crystal	symmetry	case	functional	result	observed
carbonyl diazide	Pnma	-	r2SCAN+rVV10	average volume per atom 12.8 Å³/atom	volume 13.58 Å³/atom (150 K, diffraction)
B2 TiCo	Pm-3m	nonmagnetic calculation	r2SCAN	formation energy from the elements -0.25 eV per atom	TiCo (Pm-3m): formation enthalpy -82.6 kJ/mol (298 K, direct synthesis calorimetry)
Ta4Fe2N	Fd-3m	-	r2SCAN	formation energy from the elements -0.53 eV per atom	-
CaLa2GeO6	R-3	-	r2SCAN+rVV10, harmonic	lowest zone-centre optical mode frequency calculated with r2SCAN (negative if imaginary) 85 1/cm; highest q = 0 phonon frequency from the analytic part of the r2SCAN dynamical matrix 700 1/cm; lowest wavenumber of the cell-doubling phonons calculated with r2SCAN (negative if imaginary) 60 1/cm; r2SCAN most negative phonon frequency (0 if no imaginary modes) 0 1/cm; r²SCAN maximum phonon frequency ω_max 707 1/cm; mean vibrational frequency from the r²SCAN functional 323 1/cm	-
SrRuO4	I41/a	-	r2SCAN	formation energy from the elements -1.81 eV per atom	-
KScO2	R-3m	-	r2SCAN	ρ 3.53 g/cc; energy above the lowest-energy combination of other phases -108 meV atom⁻¹; atomization energy per atom 5.66 eV per atom	density 3.46 g/cm³ (α-NaFeO2 type, powder)
Fe3Co	P4/mmm	-	r2SCAN	orientationally averaged coefficient of linear thermal expansion αL at 300 K from fully quasiharmonic r²SCAN calculations 10.8 ppm/K; fraction of the positive contribution to thermal expansion canceled by modes with negative Grüneisen parameters at 300 K (r2SCAN) 0.00 %	-
SrCa2Rh6P6	Immm	-	r2SCAN	bulk modulus B 97 GPa	-
MnCo6Al5	Cmmm	-	r2SCAN	maximum local magnetic moment 3.20 μ_B; magnetic polarization J 0.00 T; magnitude of the spin polarization at the Fermi level 0.00 %; energetic preference for ferromagnetism over the lowest-lying alternative ordering -10 meV per magnetic atom	-
Sc2NbNi9	P6_3/mmc	(10-12) surface, nonmagnetic calculation	r2SCAN	vacuum work function 4.29 eV	-
ordered In0.75Al0.25P	P-43m	-	r2SCAN	ρ 4.23 g/cc; energy above the lowest-energy combination of other phases 9 meV atom⁻¹; atomization energy per atom 3.50 eV per atom	-
V3MoO6	R3	-	r2SCAN+U	net moment per magnetic atom from an unconstrained noncollinear calculation 0.00 μ_B	-
TiCoPt	P4/nmm	(112) surface	r2SCAN	γ_surf 1.99 J/m2	-
SrS3	Aea2	-	HSE06	calculated smallest direct gap 2.13 eV; ρ 3.00 g/cc; energy above the lowest-energy combination of other phases 40 meV atom⁻¹	-
HfFe	Pm-3m	-	r2SCAN	maximum local magnetic moment 0.92 μ_B; magnetic polarization J 0.00 T; magnitude of the spin polarization at the Fermi level 0.00 %; energetic preference for ferromagnetism over the lowest-lying alternative ordering -14 meV per magnetic atom	-
BiNi2ScO6	R3	-	r2SCAN+DMFT at 600 K	magnetic-ion share of the DMFT DOS at the gap edge where that share is smaller (0 if gapless or if a wide band sets the gap) 4 %	-
SrCo3O6	Cmcm	-	r2SCAN	ρ 5.08 g/cc; energy above the lowest-energy combination of other phases -31 meV atom⁻¹; atomization energy per atom 5.01 eV per atom; Fermi-level density of states 0.22 per eV per atom	-
YMoO3	Pnma	u: 3.5, double counting: following, bands: r2scan, kelvin: 600	r2SCAN+DMFT at 600 K with U = 3.5 eV, paramagnetic	DMFT bandgap Eg in the PM phase 1.3 eV; largest screened local moment along one axis from paramagnetic DMFT 2.65 μ_B; maximum instantaneous local moment along a single axis (DMFT) 2.84 μ_B	-
Fe4Co8GaSi3	R-3m	-	r2SCAN	average volume per atom 11.1 Å³/atom	-
BiIn3Te2	P-3m1	-	r2SCAN+rVV10	magnetic moment 0.00 μ_B/atom	-
Mg2Ni7	C2/m	-	PBEsol	shear modulus G 72 GPa; E 186 GPa	-
Hf4CN3	R-3m	(01-18) surface	r2SCAN	vacuum work function 2.33 eV	-
Mg2Pt4Si3	Cmce	(101) surface	r2SCAN	vacuum work function 4.63 eV	-
Dy6InS4	C2/m	-	r2SCAN	ρ 7.70 g/cc; energy above the lowest-energy combination of other phases 102 meV atom⁻¹; Fermi-level density of states 0.35 per eV per atom	-